Within HSE06@PBE, orthorhombic InB3N3P in No. 25 (remark: doubtful: the step to a band edge, which was taken from another method's bands, may not hold here) is found to have a calculated direct band gap of 1.531 eV. tetragonal hafnium(IV) oxide (at 12 GPa) was studied in HSE06@PBE, where its calculated direct band gap equals 6.525 eV. In the lab, HfO2 (monoclinic, P21/c) at ambient pressure shows a smallest direct gap of 5.61 eV (powder, 300 K, diffuse reflectance). rock-salt lithium chloride in No. 225 was studied in GW (G₀W₀@PBEsol), where its calculated direct band gap equals 8.730 eV. Measurements on LiCl (Fm-3m) find a band gap of 9.5 eV (NaCl structure, approximate value). trigonal InGaAlP3 in No. 156 was studied in DFT-LDA, where its calculated direct band gap equals 1.032 eV. Within GW (G₀W₀@PBE), rhombohedral Ag2AlBZrO6 in No. 160 is found to have a calculated direct band gap of 2.011 eV. orthorhombic FePI in No. 31 was studied in DFT (PBE), where its calculated direct band gap equals 0.726 eV. Within DFT (PBEsol), rhombohedral In4AlP5 in No. 160 (on the lattice of In4AlAs5) is found to have a calculated direct band gap of 0.308 eV. As measured, Al0.2In0.8P (P63mc) has a band gap of 1.8 eV (nanostructure, 300 K, broad cathodoluminescence peak assigned to the shell). rhombohedral NaHF2 (sodium acid fluoride) in No. 166 (-2.4% uniaxial strain along [0001]) was studied in DFT (PBEsol), where its calculated direct band gap equals 6.964 eV. Within HSE06@PBE, SiGeN2O in P21 is found to have a calculated direct band gap of 5.413 eV. orthorhombic KGe3P3 in No. 26 (+2.4% biaxial strain in the (001) plane, other dimensions held) was studied in HSE03, where its calculated direct band gap equals 1.591 eV. Within HSEsol, TaVO5 in Pmm2 is found to have a calculated direct band gap of 2.523 eV. CaCO3 in Pnma (-0.8% biaxial strain in the (001) plane) was studied in HSE06@PBE, where its calculated direct band gap equals 6.989 eV. Within PBE0@PBE, cubic SrZrO3 in Pm-3m is found to have a calculated direct band gap of 6.250 eV. trigonal InGaN2 in No. 156 was studied in DFT (PBEsol), where its calculated direct band gap equals 0.309 eV. In the lab, In0.5Ga0.5N (alloy, wurtzite, P63mc) shows a band gap of 1.75 eV (film, 295 K, optical absorption). Within r2SCAN meta-GGA, marcasite-type osmium diantimonide (-2% uniaxial strain along [100]) is found to have a calculated direct band gap of 0.951 eV. Within HSEsol, SrAl2HfO6 in P4/mmm is found to have a calculated direct band gap of 4.237 eV. tetragonal GaAl2As3 in No. 119 (+1% biaxial strain in the (001) plane) was studied in HSE06@PBE, where its calculated direct band gap equals 1.641 eV. Within revTPSS, monoclinic ScIn2GaN4 in No. 8 (at 7.5 GPa) is found to have a calculated direct band gap of 0.970 eV. monoclinic LaYNb2O8 in No. 5 was studied in PBE0@PBE, where its calculated direct band gap equals 6.450 eV. Within DFT (PBE), orthorhombic HfSnO4 in No. 65 (-1% uniaxial strain along [010]) is found to have a calculated direct band gap of 2.431 eV. hexagonal MoSSe in No. 186 (+1.6% uniaxial strain along [1-100]) was studied in HSE06@PBE, where its calculated direct band gap equals 2.127 eV. Within WC, trigonal GeSi3C4 in No. 156 (+1.5% uniaxial strain along [0001]) is found to have a calculated direct band gap of 3.215 eV. A freestanding sheet of Sb2Te3 (diantimony tritelluride) was studied in HSE06 hybrid DFT, where its calculated direct band gap equals 1.282 eV. tetragonal SrO2 (strontium dioxide) in No. 139 was studied in DFT-LDA, where its calculated direct band gap equals 2.837 eV. Within HSE06 hybrid DFT, vacancy-ordered double perovskite caesium zirconium chloride is found to have a calculated direct band gap of 5.092 eV. Experiment gives Cs2ZrCl6 (Fm-3m) an optical gap of 4.77 eV (nanostructure, UV-visible absorption onset). Within HSE06@PBE, wurtzite cadmium monosulfide (+2.25% shear strain between [0001] and [1-100]) is found to have a calculated direct band gap of 2.101 eV. Experimentally, unstrained CdS (P63mc) has a band gap of 2.4 eV (bulk). A freestanding sheet of CdI2 (cadmium diiodide) (+1.6% biaxial strain in its plane) was studied in DFT (PBE), where its calculated direct band gap equals 2.739 eV. Within DFT (PBE), Mg2CdZnO4 in Pm (-1.6% biaxial strain in the (001) plane) is found to have a calculated direct band gap of 1.212 eV. Within GW (G₀W₀@PBE), rhombohedral Li2TaSbO6 in No. 146 is found to have a calculated direct band gap of 5.327 eV. Within HSE06@PBE, rhombohedral In3AlO6 in No. 146 (+1.6% biaxial strain in the (0001) plane) is found to have a calculated direct band gap of 3.257 eV. Within DFT (PBE), Ge2SiN4 in I-42d (-2% biaxial strain in the (001) plane) is found to have a calculated direct band gap of 2.509 eV. Within DFT (PBE), RbAu3O2 in P-3m1 is found to have a calculated direct band gap of 1.902 eV.